Computed values

LDA gives Ga5Al2P4Sb3 in R3m (remark: doubtful: it includes the strain energy of another functional's geometry) a formation energy of -0.21 eV per atom.

BEEF-vdW predicts that HgInGa4S8 in P-42m has a formation energy of -0.58 eV per atom.

PBEsol predicts that AgBiF4 in Pmn2_1 has a formation energy of -1.92 eV per atom.

PBEsol predicts that La3Zn2Ga2 in C2/m has a formation energy of -0.47 eV per atom.

PET-OMat-S (machine-learned potential) predicts that RuCu3Ti5 in I-4m2 has a formation energy of 0.33 eV per atom.

HSE06 predicts that Cu2PbSe2Te in Imm2 (remark: doubtful: it includes the strain energy of another functional's geometry) has a formation energy of -0.21 eV per atom.

HSE06 gives ScB4As5 in I-4 a formation energy of -0.03 eV per atom.

r2SCAN gives Hf4SnBN4 in I4/m a formation energy of -1.23 eV per atom.

HSE06 predicts that In4STe5 in C2/m has a formation energy of -0.32 eV per atom.

HSE06 gives MgZrPd in P-62m a formation energy of -0.52 eV per atom.

PBEsol predicts that Na2PbF2I4 in I4/mmm has a formation energy of -1.22 eV per atom.

PBEsol gives Zn2SnSiAs4 in I-42m a formation energy of -0.15 eV per atom.

PET-MAD-S 1.6 (machine-learned potential) gives V3MoN2 in P3m1 a formation energy of -0.84 eV per atom.

PBEsol predicts that MoZrW2C4 in P2/m has a formation energy of -0.17 eV per atom.

HSE06 gives In2AlF6 in C2/m (remark: doubtful: it includes the strain energy of another functional's geometry) a formation energy of -2.80 eV per atom.

HSE06 predicts that PbV2O6 in P-31m has a formation energy of -2.10 eV per atom. In experiments on PbV2O6 (Pnma), the formation enthalpy is -1842 kJ/mol, or -2.121 eV/atom (room-temperature solution calorimetry).